Computed values

| crystal | symmetry | functional | remark | result | experimental value |
|---|---|---|---|---|---|
| antiperovskite SnCo₃C | Pm3̄m | r²SCAN | - | site magnetic moment (max.) 0.97 Bohr magnetons; volume magnetization μ0M 0.60 T; absolute spin polarisation at the Fermi level 43 %; energetic preference for ferromagnetism over the lowest-lying alternative ordering 46 meV per magnetic atom | - |
| ZnNi₆Fe₃ | P2₁/m | r²SCAN | - | site magnetic moment (max.) 3.08 Bohr magnetons; volume magnetization μ0M 1.29 T; absolute spin polarisation at the Fermi level 50 %; energetic preference for ferromagnetism over the lowest-lying alternative ordering 20 meV per magnetic atom | - |
| BaMn2Fe4O11 | P63/mmc | r²SCAN+U | - | site magnetic moment (max.) 3.95 Bohr magnetons; volume magnetization μ0M 0.24 T; energetic preference for ferromagnetism over the lowest-lying alternative ordering -99 meV per magnetic atom | - |
| LiCrGe2O6 | C2/c | r²SCAN+U | the magnetic order is undecided | site magnetic moment (max.) 2.39 Bohr magnetons; volume magnetization μ0M 0.31 T; energetic preference for ferromagnetism over the lowest-lying alternative ordering 0.0 meV per magnetic atom | LiCrGe2O6 (P21/c): ordered moment = 2.33 μB (for Cr) |